Computed values

At the r2SCAN+rVV10 level, Sn4S3SeTe4 in P3m1 shows a volume of 26.7 Å³/atom.

At the DFT (PBEsol) level, Cu1 Mn1 P2 Y1 in I-4m2 (remark: not the ground state) shows a volume of 14.3 Å³/atom.

According to Stillinger-Weber (force field), Hg5 S1 Se1 Te3 in R3m has a volume of 30.6 Å³/atom.

According to DFT (PBEsol), Al1 Cu1 Ir2 in P4/mmm has a volume of 13.0 Å³/atom.

According to EAM (force field), Co9 Cu1 Ti1 W1 in R3m has a volume of 12.1 Å³/atom.

According to PET-MAD-S 1.6 (machine-learned potential), Cs3 I4 Rb1 in Im-3m has a volume of 47.5 Å³/atom.

At the DFT (PBEsol) level, NaHgSe in C2/m (-1% uniaxial strain along [001]) shows a volume of 27.3 Å³/atom.

At the PET-OMat-S (machine-learned potential) level, In2 La1 Ni1 Pt1 in P4/nmm shows a volume of 22.2 Å³/atom.

At the PET-OMAD-S (machine-learned potential) level, HfNb2AlC2 in P63/mmc shows a volume of 13.7 Å³/atom.

At the r2SCAN+D3(BJ) level, CH3N3O2Se in P-1 (at 4 GPa) shows a volume of 10.0 Å³/atom.

At the r2SCAN meta-GGA level, La2 Nb2 O7 in C2/m shows a volume of 17.4 Å³/atom.

According to r2SCAN meta-GGA, Al3 As1 B4 N6 in R3m (-0.8% biaxial strain parallel to (0001)) has a volume of 8.9 Å³/atom.

At the WC level, Lu1 N2 Y1 in P-3m1 shows a volume of 13.7 Å³/atom.

According to r2SCAN meta-GGA, C1 In1 Ti1 W1 in P63mc has a volume of 14.6 Å³/atom.

At the DFT (PBEsol) level, MgHg2Zn2Se5 in R3m shows a volume of 25.6 Å³/atom.

According to r2SCAN+D3(BJ), Nb2 Se10 Sn3 in C2/m has a volume of 25.5 Å³/atom.

At the r2SCAN meta-GGA level, Ga1 Hf4 In1 Pt4 Sb2 in I-4 shows a volume of 20.8 Å³/atom.

At the HSE06 hybrid DFT level, Cu1 Pd1 V2 in P4/mmm shows a volume of 13.1 Å³/atom.

At the PET-OMat-S (machine-learned potential) level, MnFePdNi in Pmmm shows a volume of 13.0 Å³/atom.

According to PET-OMat-S+D3(BJ) (machine-learned potential), SrAsH in R3m (+1.5% biaxial strain in the (0001) plane) has a volume of 21.8 Å³/atom.

According to DFT (PBEsol), Cr1 Fe6 Ni7 in P4/mmm (at 1.5 GPa) has a volume of 10.6 Å³/atom.

Experiment gives unstrained MgAl2O4 (Fd-3m) a volume of 9.87 Å³/atom (diffraction). According to r2SCAN meta-GGA, magnesium aluminum oxide in R3m (-1.2% strain applied along the [11-20] axis) has a volume of 9.4 Å³/atom.

In the lab, unstrained CdGeP2 (I-42d) shows a volume of 22.15 Å³/atom (diffraction). According to r2SCAN meta-GGA, chalcopyrite CdGeP2 in I-42d (+1.6% biaxial strain in the (110) plane) has a volume of 23.0 Å³/atom.

In experiments on ScB12 (Fm-3m), the volume is 7.80 Å³/atom (diffraction). According to DFT-LDA, cubic scandium dodecaboride has a volume of 7.5 Å³/atom.